Task: estimate the PBEsol result for tetragonal CoLa2Ni4Si3 (space group P-4m2, #115).
Answer: net magnetization 0.21 μB/atom

Q: What does r2SCAN+D3(BJ) give for HfTaSnSe6 (space group Cm)?
A: The theoretical band gap is 0.00 eV.

Q: What does LDA give for palmierite-type Ba3Nb2O8 (space group R-3m) (remark: doubtful)?
A: The m_h* (harmonic average over directions) is 2.314 m_e.

Q: What does PBEsol give for tetragonal B2Fe3 (space group P4/mbm, #127) (at 1.5 GPa)?
A: The atomic volume is 8.3 Å³/atom.

Q: What does MACE-MPA-0 (machine-learned potential) give for tetragonal CdCrPt2 (space group P4/mmm, #123) (+2.4% uniaxial strain along [110])?
A: The strain energy E_s is 3.334 meV per atom and the uniaxial stress σ (positive in tension) is 2.805 GPa.

Q: What does PET-MAD-S 1.6 (machine-learned potential) give for rhombohedral CuPd2Sn4 (space group R-3m, #166) (+3% biaxial strain in the (11-20) plane)?
A: The strain energy E_s is 9.694 meV per atom and the direction-averaged in-plane stress σ_ip (positive for tension) is 2.430 GPa.

Q: What does rev-vdW-DF2 give for orthorhombic germanium selenide (space group Pmma, #51)?
A: The atomic volume is 29.5 Å³/atom.
As measured, GeSe (Pnma) has a volume of 22.91 Å³/atom (diffraction).

Q: What does PET-OMAD-S (machine-learned potential) give for CsNa2Cl3 (space group P-3m1)?
A: The G_VRH is 11.13 GPa, the Hill Young's modulus E_H is 28.29 GPa, the elastic stiffness coefficient c11 is 31.48 GPa, the elastic stiffness coefficient c12 is 12.60 GPa, the elastic stiffness coefficient c13 is 15.17 GPa and the elastic stiffness coefficient c33 is 37.52 GPa.

Q: What does HSE12s give for Cd6SiO8 (space group Fm-3m) (at 2 GPa)?
A: The theoretical band gap is 1.71 eV.

Q: What does r2SCAN give for orthorhombic Ge3PbSi2 (space group F222, #22)?
A: The atomic volume is 24.3 Å³/atom.

Q: What does PET-OMat-S (machine-learned potential) give for tetragonal CGe6Si3 (space group I-4m2, #119)?
A: The G_VRH is 52.76 GPa, the Hill Young's modulus E_H is 128.7 GPa, the elastic stiffness coefficient c11 is 151.7 GPa, the elastic stiffness coefficient c12 is 29.71 GPa, the elastic stiffness coefficient c13 is 49.08 GPa and the elastic stiffness coefficient c33 is 129.8 GPa.

Q: What does r2SCAN give for monoclinic ordered Cd0.6Zn0.4S0.2Te0.8 (space group Cm, #8) (at 1 GPa)?
A: The average electron effective mass is 0.11 m_e.